Computed values

TiMoN2 [Pmm2] by PBEsol (remark: doubtful) → D(E) averaged from about 0.2 eV below to about 0.2 eV above EF 0.081 states/eV per atom
AlAsRh4Zr2 [#166] by r2SCAN → enthalpy of formation -0.8 eV atom⁻¹
SnSi4 [Cm] by GLLB-SC → mh* (harmonic average over directions) 0.205 m₀
NbSSe3W, two-dimensional (2D) nanosheet by PBEsol → D(E) averaged from about 0.2 eV below to about 0.2 eV above EF 0.643 states/eV per atom
ordered ScIn0.5Ga0.5O3 [#146] by PBEsol (remark: without LO-TO splitting) → maximum zone-center phonon frequency (no LO-TO splitting) 633 cm-1
Cl2V [#12], +0.75% biaxial strain in the (001) plane by optB88-vdW → largest on-site spin moment 2.525 μ_B
hexagonal In2S4Zn [#186], -1% uniaxial strain along [1-100] by optB88-vdW (remark: doubtful: the gap is so narrow that the bands may be crossed or inverted) → calculated min. direct gap 0.101 eV [measured: unstrained In2S4Zn (hexagonal, P63mc): band gap = 2.4 eV (powder, UV-vis diffuse reflectance)]
Sr2H2ClBr [P4mm], +6.75% shear strain between [110] and [001] by GW (G0W0@PBE) → calculated min. direct gap 5.881 eV
BBaF10P [#189] by PBE → average electron effective mass 0.70 m₀
Ge2Mg4NiZn [#164] by PBE → largest on-site spin moment 0.000 μ_B
ClPZn2 [#156], +1.5% biaxial strain in the (0001) plane, other dimensions held by HSE06 → calculated min. direct gap 0.498 eV
LaRh2As2 [P4/nmm], -0.75% biaxial strain in the (001) plane by r2SCAN → V/N 18 Å³/atom
CsKMgTe2 [P-4m2] by r2SCAN → enthalpy of formation -0.9 eV atom⁻¹
AgGaHg2S4 [#31] by PET-OMAD-S (machine-learned potential) → G_VRH 17.95 GPa, aggregate Young's modulus Y (VRH) 49.12 GPa, Poisson's ratio νH in the Hill approximation 0.369, polycrystalline longitudinal sound velocity 3.681 km/s, vt (polycrystal) 1.679 km/s, Debye temperature (elastic) 198.0 K
CuInO8W2 [#3], +2% uniaxial strain along [001], other dimensions held by PBE (remark: doubtful) → mh* (harmonic average over directions) 2.885 m₀
zinc-blende GaN [#216], +2.25% uniaxial strain along [001] by PBE → wavenumber of the lowest-lying optical phonon at the Brillouin zone centre (negative if imaginary) 504.5 cm-1, orientationally averaged electronic relative permittivity εr,∞ 6.210, n_avg (long-wavelength limit, mean over directions) 2.492 [measured: unstrained GaN (zinc blende, F-43m): electronic permittivity = 5.35 (single crystal, 300 K); unstrained GaN (zincblende, F-43m): refractive index = 2.25 (at 1550 nm)]
CNNbTa [#156], on the lattice of TaMoCN by r2SCAN → mean NN distance 2.208 angstrom, mean distance between the niobium site and the 6 closest atoms 2.224 angstrom
ordered In1.5Al0.5PN [#38] by r2SCAN → calculated E_gap 0.0 eV
Sr3CdFe2O6 [C2/m], +0.8% biaxial strain in the (100) plane by PET-OMat-S (machine-learned potential) → strain energy Es 1.093 meV per atom, direction-averaged in-plane stress σip (positive for tension) 1.456 GPa
Cs2CuF6 [Fm-3m], -3% uniaxial strain along [111], other dimensions held by vdW-DF-cx → D(E) averaged from about 0.2 eV below to about 0.2 eV above EF 0.935 states/eV per atom, largest on-site spin moment 0.000 μ_B
alpha-Ti by SevenNet-l3i5 (machine-learned potential) → K0 118 GPa [measured: bulk modulus = 110 GPa (hcp)]
Co3Pd2 [#166] by MACE-MPA-0 (machine-learned potential) → K0 181 GPa
AgZn [R-3m] by r2SCAN (remark: doubtful) → Fermi velocity averaged over the Fermi surface 12.48 10⁵ m/s
ordered Ba0.5Sr0.5Sb2O6 [#10], -0.75% biaxial strain in the (001) plane by PBE → calculated min. direct gap 3.016 eV
ordered SnS0.5SeTe0.5 [#156], at 8 GPa by LDA → D(E) averaged from about 0.2 eV below to about 0.2 eV above EF 0.534 states/eV per atom
cubic Laves phase Ir2La, -1.2% uniaxial strain along [110] by LDA → D(E) averaged from about 0.2 eV below to about 0.2 eV above EF 0.560 states/eV per atom
ordered GaTe0.25Se0.75 [#156], +1.5% uniaxial strain along [1-100], other dimensions held by HSE06@PBE → calculated min. direct gap 0.936 eV
KNbS3 [R3m], -1.5% uniaxial strain along [0001] by PET-MAD-S 1.6+D3(BJ) (machine-learned potential) → V/N 23 Å³/atom
ordered In0.5Al0.5P0.5As0.5 [#160] by GFN1-xTB (tight binding) (remark: without LO-TO splitting) → maximum zone-center phonon frequency (no LO-TO splitting) 386 cm-1
AgAuCu2 [#123] by PET-OMAD-S (machine-learned potential) → C44 71.34 GPa, Poisson's ratio νH in the Hill approximation 0.372, polycrystalline longitudinal sound velocity 3.928 km/s, vt (polycrystal) 1.774 km/s, Debye temperature (elastic) 246.6 K
Sn4Ge3Si5 [Cm], +2% biaxial strain in the (100) plane by PBEsol → distance from germanium to the furthest atom in its first coordination sphere 2.688 angstrom, out-of-plane strain normal to (100) -1.881 %
Co3Mn [#221] by PBE (remark: doubtful) → D(E) averaged from about 0.2 eV below to about 0.2 eV above EF 1.819 states/eV per atom, Fermi velocity averaged over the Fermi surface 2.312 10⁵ m/s